| Compound | Symmetry | Case | Theory | Calculated minimum direct energy gap [eV] | experimental value |
|---|---|---|---|---|---|
| AuInTe₂ | Pccm | freestanding sheet, number of layers: 1 | HISS | 3.175 | - |
| GaAlSe3 | Cmc21 | - | HSE06+D3 | 2.862 | - |
| Cu₂InAlS₂Se₂(100) surface | C2 | 13.8-Å-thick slab | r²SCAN | 1.314 | - |
| B-Ta₂O₅(001) surface | - | 10.7-Å-thick slab | PBEsol | 2.694 | bulk Ta2O5 (Amm2): band gap = 4.0 eV (powder, diffuse reflectance) |
| RhAl3S6 | R-3 | (11-20) surface, 6.0 Å film | HISS | 1.835 | - |
| In2Ga2S3Se3 | C2 | (100) surface, 4.8 Å film | HSE06 | 1.601 | - |
| MgS₂(112̄0) surface | R3̄m | 7.9-Å-thick slab | HSE06@PBE | 2.349 | - |
| Y₂HfO₅(001) surface | Cmcm | 10.8-Å-thick slab | PBEsol | 3.290 | - |